Calculated properties

According to DFT-r2SCAN, La3IrPt2 in C2/m has an imaginary part of the interband dielectric function at 0.5 eV of 22, an imaginary part of the interband dielectric function at 0.75 eV of 25, an imaginary part of the interband dielectric function at 1 eV of 20, an imaginary part of the interband dielectric function at 1.25 eV of 21, an imaginary part of the interband dielectric function at 1.5 eV of 17 and an imaginary part of the interband dielectric function at 2 eV of 8.2. At the r²SCAN+rVV10 level, monoclinic iron chromium telluride FeCrTe₄ in No. 10 shows an elastic stiffness C11 of 37.0 GPa, an elastic stiffness C12 of 26.5 GPa, an elastic stiffness C13 of 30.1 GPa, an elastic stiffness C22 of 87.1 GPa, an elastic stiffness C23 of 24.3 GPa and an elastic stiffness C33 of 75.1 GPa. According to DFT-r2SCAN, tetragonal Ni-Rh-Ir compound NiRh₃Ir₁₂ in No. 123 has an atomic volume of 13.9 Å³ per atom. According to DFT-r2SCAN, LaMgGa3 in Cmcm (remark: metallic, and in good metals electrons carry most of the heat) has a B/G of 1.68, a speed of longitudinal sound waves of 4.57 km s⁻¹, a shear-wave speed c_s of 2.64 km s⁻¹, an average sound velocity of 2.93 km s⁻¹, a T_D of 308 K and a lower limit of lattice thermal conductivity of 0.69 W/mK. According to DFT-r2SCAN, monoclinic barium gallium silicide Ba₂Ga₃Si₂ in No. 12 has an optical absorption per unit volume of a small spherical particle in water between 400 and 700 nm of 12 μm²/μm³ and an optical absorption per unit volume of a small spherical particle in water between 700 and 1350 nm of 5.0 μm²/μm³. At the r²SCAN+rVV10 level, orthorhombic lithium barium gold selenide LiBaAuSe₂ in No. 67 shows an energy spacing of the two uppermost valence bands of 0.70 eV. According to DFT-r2SCAN, cubic scandium gold antimonide Sc₃Au₃Sb₄ in No. 220 has a number of electrons in occupied 5p states per Sb atom of 3.8 and a band center ε_5p − E_VBM of occupied Sb states of -2.94 eV. When Co2As (P-62m) is measured, the volume is 12.40 Å³/atom (diffraction). At the DFT-r2SCAN level, hexagonal cobalt arsenide Co₂As in No. 189 shows an atomic volume of 12.1 Å³ per atom.